How well do first-principles methods describe Mn2Au (I4/mmm)?

Resistivity at 300 K. Experiment gives 16 μΩ cm (tetragonal I4/mmm, single crystal, in the basal plane, 300 K, four-point resistivity). Calculations give 17 μΩ cm with PBEsol.

Volume. Experiment gives 15.76 Å³/atom (diffraction). Calculations give 15.61 Å³/atom with r2SCAN, 14.67 Å³/atom with OFR2 and 15.13 Å³/atom with PBE.

Band gap. In the lab it is 0 eV (tetragonal I4/mmm, metallic, no gap). Calculations give 0.00 eV with PBE, 0.00 eV with r2SCAN and 0.00 eV with OFR2.